DFT results

[PBE] 4H-SiC (P63mc, hexagonal), (10-10) face, 10.7 Å thick hydrogen-passivated film: surface energy γ relative to the bulk crystal and gas-phase H2 = -0.079 J/m²
[PBEsol] wurtzite GaSb (P63mc, hexagonal), (10-10) face, slab thickness = 7.5 Å: surface formation energy = 0.47 J/m²
[revPBE+D3(BJ)] Al3GaO6 (R3, rhombohedral): calculated widest DOS gap near the Fermi level EF = 4.642 eV, calculated highest occupied to lowest unoccupied eigenvalue gap = 4.642 eV [experimental value: Al3GaO6 (alloy, R-3c): band gap 7.88 eV (film, XPS energy-loss onset)]
[PBEsol] PtZnSn2 (P-3m1), (10-10) surface, 11.4 Å film: vacuum work function = 4.32 eV